scandium hafnium zirconium nitride Sc₂HfZrN₄ [P4/mmm, tetragonal], 2 + 2 superlattice
functional: r²SCAN-L
volume: 12 Å³/atom

A15 GeTa₃
functional: PBEsol
volume: 17 Å³/atom

Sn3Pb3SeSTe4 [P1], 2 + 2 superlattice
functional: BEEF-vdW
volume: 34 Å³/atom

niobium vanadium ruthenium germanide NbVRu₃Ge₂ [R3m, rhombohedral], 1 + 1 superlattice
functional: r²SCAN
volume: 15 Å³/atom

B2 HgNd
functional: HISS
remark: doubtful: the run may have ended in a false, metastable or unconverged electronic or spin state
volume: 31 Å³/atom
experiment: volume = 26.98 Å³/atom (diffraction)

lutetium copper silicide LuCuSi [P6₃/mmc, hexagonal]
functional: SOGGA
volume: 17 Å³/atom
experiment: volume = 17.33 Å³/atom (diffraction)

Ge₂HfO₆Zr [Pc, monoclinic], 2 + 2 superlattice
functional: SevenNet-l3i5 (machine-learned potential)
volume: 15 Å³/atom

intermetallic Ta₂WTi [P4/mmm, tetragonal]
functional: PET-OMat-S (machine-learned potential)
volume: 17 Å³/atom

intermetallic Cs₃RbSn₄Bi₄ [Cm, monoclinic]
functional: r²SCAN
volume: 43 Å³/atom

intermetallic LaSmMn₂Ga₂ [P4mm, tetragonal], 1 + 1 superlattice
functional: SevenNet-l3i5 (machine-learned potential)
volume: 22 Å³/atom

gold manganese sulfide AuMnS₂ [P2/c, monoclinic]
functional: PBEsol
volume: 16 Å³/atom

CaNRhSi [P4/nmm, tetragonal]
functional: HSE06
volume: 16 Å³/atom

CdSeTe₂Zn₂ [C222, orthorhombic]
functional: HISS
volume: 26 Å³/atom

CaCsMgRbSb₂ [Pm, monoclinic], 2 + 2 superlattice
functional: HSE06
volume: 39 Å³/atom

yttrium lutetium lanthanum oxide YLuLa₆O₂ [P4/mmm, tetragonal], 1 + 1 superlattice
functional: SevenNet-l3i5 (machine-learned potential)
volume: 28 Å³/atom

intermetallic HfTiV₆ [P2₁/m, monoclinic], 2 + 2 superlattice
functional: r²SCAN
volume: 15 Å³/atom

AlCu₂GaN₂Sr₂ [P2₁/m, monoclinic], 2 + 2 superlattice
functional: PBEsol+D3(BJ)-ATM
volume: 16 Å³/atom

Ta2VMn [P4/mmm]
functional: PBEsol
volume: 15 Å³/atom

Nb6InSn [P-4m2], 2 + 2 superlattice
functional: SevenNet-l3i5 (machine-learned potential)
volume: 19 Å³/atom

intermetallic V₁₀PtRh [Pmma, orthorhombic], 2 + 2 superlattice
functional: r²SCAN
volume: 13 Å³/atom

cadmium diarsenide [I4₁22, tetragonal]
functional: CAM-B3LYP
volume: 26 Å³/atom

AsSbSc₂ [R3̄m, rhombohedral]
functional: r²SCAN
volume: 23 Å³/atom

KNaNb2O6 [P4mm], 2 + 2 superlattice
functional: HSE06
volume: 13 Å³/atom

molybdic anhydride [P6₃, hexagonal]
functional: PBEsol
volume: 12 Å³/atom
experiment: MoO3 (Pnma): volume = 12.68 Å³/atom (293 K, diffraction)